{"formula": "Nb2Cd3Sb2P2", "sg": "Cmm2", "xc": "DFT-r2SCAN", "volume [Å³/atom]": 25.1}
{"formula": "orthorhombic tridymite (SiO₂)", "sg": "C222₁", "xc": "DFT-PBE", "volume [Å³/atom]": 15.7, "lab value": "volume 15.08 Å³/atom (diffraction)"}